Calculated properties

Q: What does r²SCAN+rVV10 give for Br8 Ga2 Hg5 (space group P-1, No. 2)?
A: The calculated direct band gap is 1.66 eV.

Task: estimate the HSE06 hybrid DFT result for Cu1 Hf1 Na1 Se3 (space group Cmcm, No. 63).
Answer: calculated direct band gap 1.09 eV and calculated Eg^SOC 0.97 eV
Experiment gives Cu1 Hf1 Na1 Se3 (P21/m) a band gap of 1.3 eV (powder, diffuse reflectance).

Task: estimate the HSE06 hybrid DFT result for K4 Si5 (space group I4, No. 79).
Answer: calculated direct band gap 1.62 eV

Q: What does HSE06 hybrid DFT give for Hf1 O4 Pb2 (space group I4/mmm, No. 139)?
A: The calculated direct band gap is 2.82 eV, the volumetric mass density is 10.05 g/cm^3 and the decomposition energy ΔEd (compound minus competing phases) is 157 meV atom⁻¹.

Task: estimate the PBE0 result for He1 O2 Si1 (space group I-42d, No. 122).
Answer: calculated direct band gap 9.58 eV and volumetric mass density 2.11 g/cm^3

Task: estimate the GGA-PBEsol result for ZrO2 (zirconium(IV) oxide) (space group C2/m, No. 12).
Answer: calculated direct band gap 4.64 eV
Experiment gives ZrO2 (monoclinic, P21/c) a smallest direct gap of 5.3 eV (electron energy loss spectroscopy).

Q: What does HSE06 hybrid DFT give for Mg2 O4 Pd1 (space group Imma, No. 74)?
A: The calculated direct band gap is 2.53 eV.

Q: What does HSE06 hybrid DFT give for Cl6 Cu1 In1 Rb2 (space group R-3m, No. 166)?
A: The calculated direct band gap is 1.92 eV.

Q: What does HSE06 hybrid DFT give for LiBaPO4 (lithium barium orthophosphate) (space group P63, No. 173)?
A: The calculated direct band gap is 6.63 eV.

Q: What does HSE06+D3 give for Mn1 O4 Zn3 (space group P3m1, No. 156)?
A: The calculated direct band gap is 1.63 eV and the volumetric mass density is 5.47 g/cm^3.

Q: What does HSE06 hybrid DFT give for CsAgPdCl6 (space group F-43m)?
A: The calculated direct band gap is 1.15 eV.

Q: What does HSE06 hybrid DFT give for B9 Cu1 I1 N9 (space group P-6, No. 174)?
A: The calculated direct band gap is 3.04 eV.

Q: What does HSE06 hybrid DFT give for Hf1 Li1 Pd1 Tl1 (space group F-43m, No. 216)?
A: The calculated direct band gap is 1.58 eV.

Task: estimate the HSE06 hybrid DFT result for Na2MgSn (space group P63/mmc).
Answer: calculated direct band gap 0.54 eV

Q: What does r²SCANh give for As2 O7 Sn1 (space group C2, No. 5)?
A: The calculated direct band gap is 4.29 eV, the calculated Eg^SOC is 4.29 eV, the volumetric mass density is 4.77 g/cm^3 and the decomposition energy ΔEd (compound minus competing phases) is 21 meV atom⁻¹.

Task: estimate the r²SCAN+U result for FeHPO3 (space group P21).
Answer: calculated direct band gap 3.38 eV

Q: What does HSE06 hybrid DFT give for BiO2 (dibismuth tetroxide) (space group C2/c, No. 15)?
A: The calculated direct band gap is 2.17 eV.
Experimentally, it has an optical gap of 2.0 eV (monoclinic, powder, UV-Vis diffuse reflectance).

Q: What does r²SCAN+rVV10 give for Bi2 F3 Mn1 O3 (space group Pc, No. 7)?
A: The calculated direct band gap is 1.21 eV.

Q: What does GGA-PBE give for K2SrSn4 (space group Cmcm)?
A: The calculated direct band gap is 0.81 eV.

Q: What does HSE06 hybrid DFT give for RbCdClF2 (space group P4mm)?
A: The calculated direct band gap is 5.01 eV, the volumetric mass density is 3.84 g/cm^3 and the decomposition energy ΔEd (compound minus competing phases) is 18 meV atom⁻¹.

Q: What does HSE06+D3 give for AlOF (aluminum fluoride oxide) (space group P21/c, No. 14)?
A: The calculated direct band gap is 7.28 eV, the volumetric mass density is 3.29 g/cm^3 and the decomposition energy ΔEd (compound minus competing phases) is 86 meV atom⁻¹.

Task: estimate the HSE06 hybrid DFT result for As1 Bi2 S2 (space group C2/m, No. 12).
Answer: calculated direct band gap 0.60 eV

Task: estimate the GGA-PBE result for K1 Na1 Pt2 Te4 (space group Cm, No. 8).
Answer: calculated direct band gap 0.73 eV

Task: estimate the HSE06 hybrid DFT result for As2 Ni4 Sb2 Zr3 (space group I-42m, No. 121).
Answer: calculated direct band gap 1.36 eV

Q: What does HSE06+D3 give for BiCdO2Cl (space group P21/m)?
A: The calculated direct band gap is 4.31 eV, the volumetric mass density is 7.09 g/cm^3 and the decomposition energy ΔEd (compound minus competing phases) is -17 meV atom⁻¹.

Q: What does r²SCAN+U give for Ca1 Mn2 Ni1 O6 (space group Cmmm, No. 65)?
A: The calculated direct band gap is 1.14 eV.

Q: What does HSE06 hybrid DFT give for B1 Cu2 S4 Y1 (space group I-42m, No. 121)?
A: The calculated direct band gap is 0.96 eV.

Q: What does HSE06 hybrid DFT give for RbBF4 (space group I41/amd)?
A: The calculated direct band gap is 10.23 eV.

Task: estimate the r²SCAN+rVV10 result for F7 Mn2 Sb1 (space group Cm, No. 8).
Answer: calculated direct band gap 3.05 eV

Q: What does HSE06 hybrid DFT give for ε-bismuth sesquioxide (space group Pccn, No. 56)?
A: The calculated direct band gap is 3.27 eV.
In the lab, Bi2O3 (β, tetragonal, P-421c) shows a band gap of 2.58 eV.

Q: What does HSE06 hybrid DFT give for Ba1 O1 Te1 Zn1 (space group R3m, No. 160)?
A: The calculated direct band gap is 2.95 eV, the volumetric mass density is 5.51 g/cm^3 and the decomposition energy ΔEd (compound minus competing phases) is 26 meV atom⁻¹.

Task: estimate the HSE06 hybrid DFT result for Cs2HfP2 (space group Ibam).
Answer: calculated direct band gap 1.46 eV